Simulation summary

Calculations on AuNbTi (space group P4/nmm) (uniaxial strain ε = +2.4% along [100]) with DFT-PBEsol yield a DOS within ~0.2 eV of E_F of 0.913 states/eV per atom, an E_strain of 3.655 meV/atom and a uniaxial stress (+ tensile, − compressive) of 3.108 GPa.
Calculations on MoWN (space group Imma) with r2SCAN+SOC yield a DOS within ~0.2 eV of E_F of 0.488 states/eV per atom.
Calculations on germanium diselenide (GeSe2) (space group P63mc) (biaxially strained by -4.5% in the (0001) plane, cell otherwise fixed) with DFT-r2SCAN yield a DOS within ~0.2 eV of E_F of 0.209 states/eV per atom.
With WC, we obtain for AlPd2Mg6 (space group P-3m1) a DOS within ~0.2 eV of E_F of 0.282 states/eV per atom.
Calculations on Ga2ZnAgLa (space group I-4m2) with DFT-HSE06 yield a DOS within ~0.2 eV of E_F of 0.328 states/eV per atom, a Voigt–Reuss–Hill shear modulus of 48.64 GPa, an isotropic Young's modulus in the Voigt–Reuss–Hill (VRH) scheme of 120.5 GPa, an elastic stiffness coefficient c11 of 145.3 GPa, an elastic stiffness coefficient c12 of 29.37 GPa and an elastic stiffness coefficient c13 of 54.90 GPa.
With HISS, we obtain for Al2PtSr (space group R-3m) a DOS within ~0.2 eV of E_F of 0.534 states/eV per atom and a mean magnitude of the group velocity on the Fermi surface of 4.570 10⁵ m/s.
With DFT-r2SCAN, we obtain for bct tin (space group I4/mmm) a DOS within ~0.2 eV of E_F of 0.522 states/eV per atom and a mean magnitude of the group velocity on the Fermi surface of 15.56 10⁵ m/s.
With DFT-r2SCAN, we obtain for Ta3Te (space group Pm-3n) a DOS within ~0.2 eV of E_F of 0.488 states/eV per atom.
With HISS, we obtain for Pt2TaMg (space group P4/mmm) a DOS within ~0.2 eV of E_F of 0.264 states/eV per atom and a mean magnitude of the group velocity on the Fermi surface of 8.496 10⁵ m/s.
Calculations on AlCu3S4 (space group I-42m) with DFT (LDA) yield a DOS within ~0.2 eV of E_F of 0.639 states/eV per atom.
With DFT-HSE06, we obtain for W2VTiN4 (space group Pmm2) a DOS within ~0.2 eV of E_F of 0.258 states/eV per atom.
With r2SCAN+SOC, we obtain for Hf2Nb2CN2 (space group Imm2) a DOS within ~0.2 eV of E_F of 0.352 states/eV per atom.
Calculations on AlInCaGe2 (space group P3m1) with DFT-r2SCAN yield a DOS within ~0.2 eV of E_F of 0.083 states/eV per atom.
Calculations on 2H-NbSe2 (space group P63/mmc) (+4.5% biaxial strain in the (0001) plane, other dimensions held) with mBEEF yield a DOS within ~0.2 eV of E_F of 1.088 states/eV per atom.
Calculations on CuPtSb2 (space group P-3m1) with rSCAN yield a DOS within ~0.2 eV of E_F of 0.320 states/eV per atom and a mean magnitude of the group velocity on the Fermi surface of 8.213 10⁵ m/s.
Calculations on AgSbSn2 (space group P4/mmm) with r2SCAN+SOC yield a DOS within ~0.2 eV of E_F of 0.533 states/eV per atom and a mean magnitude of the group velocity on the Fermi surface of 9.034 10⁵ m/s.
When unstrained Pt (Fm-3m) is measured, the plasma energy is 6.6 eV (300 K, infrared Drude fit) and the plasma energy is 5.15 eV (Drude fit by eye to infrared optical constants). When unstrained Pt (fcc, Fm-3m) is measured, the plasma energy is 5.15 eV (optical). With DFT-r2SCAN, we obtain for fcc platinum (uniaxial strain ε = +3% along [001]) a DOS within ~0.2 eV of E_F of 1.753 states/eV per atom, a mean magnitude of the group velocity on the Fermi surface of 4.304 10⁵ m/s, an orientationally averaged unscreened plasma frequency of 8.873 eV, an intraband plasma energy for polarisation parallel to the basal plane of 8.899 eV, an ω_p ∥ c of 8.821 eV and a bulk resistivity × MFP, directional mean of 3.677 10⁻¹⁶ Ω m².
With DFT (LDA), we obtain for CaRu2P2 (space group I4/mmm) (on the lattice of CaCo2P2) a DOS within ~0.2 eV of E_F of 0.361 states/eV per atom.
Calculations on PtPdF6 (space group R-3) with r2SCAN+rVV10+SOC yield a DOS within ~0.2 eV of E_F of 1.135 states/eV per atom.
With DFT-HSE06, we obtain for CuZnIrTi (space group F-43m) a DOS within ~0.2 eV of E_F of 0.668 states/eV per atom and a mean magnitude of the group velocity on the Fermi surface of 4.531 10⁵ m/s.
Calculations on Cu2Ir (space group P-3m1) with optB88-vdW yield a DOS within ~0.2 eV of E_F of 0.737 states/eV per atom, a mean magnitude of the group velocity on the Fermi surface of 4.088 10⁵ m/s, an orientationally averaged unscreened plasma frequency of 6.586 eV, an intraband plasma energy for polarisation parallel to the basal plane of 6.903 eV, an ω_p ∥ c of 5.900 eV and a bulk resistivity × MFP, directional mean of 7.903 10⁻¹⁶ Ω m².
Calculations on CaAu4P2 (space group R-3m) with DFT-HSE06 yield a DOS within ~0.2 eV of E_F of 0.111 states/eV per atom.
With HISS, we obtain for ordered Hf0.5Zr1.5Au (space group P4mm) a DOS within ~0.2 eV of E_F of 0.262 states/eV per atom.
Calculations on VRuIrGa (space group F-43m) with DFT (LDA) yield a DOS within ~0.2 eV of E_F of 1.124 states/eV per atom, a mean magnitude of the group velocity on the Fermi surface of 1.704 10⁵ m/s, a spin polarization P close to the Fermi level of 58.61 % and a largest local spin magnetic moment μ_spin of 0.691 μB.
With LDA (VWN), we obtain for InAuLaSr (space group F-43m) a DOS within ~0.2 eV of E_F of 0.770 states/eV per atom and a mean magnitude of the group velocity on the Fermi surface of 4.200 10⁵ m/s.
With PBEsol+SOC, we obtain for Sc2SbTe (space group R3m) a DOS within ~0.2 eV of E_F of 0.692 states/eV per atom and a mean magnitude of the group velocity on the Fermi surface of 2.857 10⁵ m/s.
Calculations on Ca2Sn3Al (space group Cm) (on the lattice of Ca2Ga3Al) with DFT-r2SCAN yield a DOS within ~0.2 eV of E_F of 0.423 states/eV per atom.
With rev-vdW-DF2, we obtain for InRu2Zr (space group Fm-3m) a DOS within ~0.2 eV of E_F of 1.064 states/eV per atom and a mean magnitude of the group velocity on the Fermi surface of 2.963 10⁵ m/s.
With DFT-r2SCAN, we obtain for In2AlNAs2 (space group P3m1) (on the lattice of In2AlNSb2) a DOS within ~0.2 eV of E_F of 0.116 states/eV per atom.
With rev-vdW-DF2, we obtain for CuSrBaAs2 (space group Cmc21) a DOS within ~0.2 eV of E_F of 0.638 states/eV per atom.
With DFT-r2SCAN, we obtain for Ti4C3N (space group Pm-3m) a DOS within ~0.2 eV of E_F of 0.208 states/eV per atom.
Calculations on ScRhPtPd (space group Pmmm) with DFT-r2SCAN yield a DOS within ~0.2 eV of E_F of 0.971 states/eV per atom, a mean magnitude of the group velocity on the Fermi surface of 3.731 10⁵ m/s, an orientationally averaged unscreened plasma frequency of 5.387 eV and a bulk resistivity × MFP, directional mean of 7.599 10⁻¹⁶ Ω m².